We ran PET-OMat-S (machine-learned potential) on the Ti-Ta-Co compound Ti2TaCo3 [No. 8] and found that its mean atomic volume is 14 Å^3/atom.
When AgMnF4 [P-43m] is calculated with MACE-MPA-0 (machine-learned potential), the mean atomic volume is 18 Å^3/atom.
We ran DFT (PBE) on ordered Ga0.5Al0.5P0.5Sb0.5 [No. 160] and found that its mean atomic volume is 25 Å^3/atom.
We ran SCAN on hafnium germanate [No. 115] and found that its mean atomic volume is 10 Å^3/atom. As measured, HfGeO4 (I41/a) has a volume of 10.34 Å³/atom (diffraction).
When the tantalum niobium nitride TaNbN [No. 156] is calculated with DFT-LDA, the mean atomic volume is 13 Å^3/atom.
When the Sc-Hf compound ScHf5 [No. 189] is calculated with SevenNet-0 (machine-learned potential), the mean atomic volume is 23 Å^3/atom.
When ordered Ga0.75Al0.25Sb0.25P0.25As0.5 [No. 6] (-0.75% isotropic strain within the (001) plane) is calculated with PET-MAD-S 1.6+D3(BJ) (machine-learned potential), the mean atomic volume is 23 Å^3/atom.
When NiAs-type chromium(II) telluride [No. 194] (-2% isotropic strain within the (0001) plane) is calculated with BLYP, the mean atomic volume is 25 Å^3/atom. In experiments on unstrained CrTe (P63/mmc), the volume is 21.31 Å³/atom (diffraction).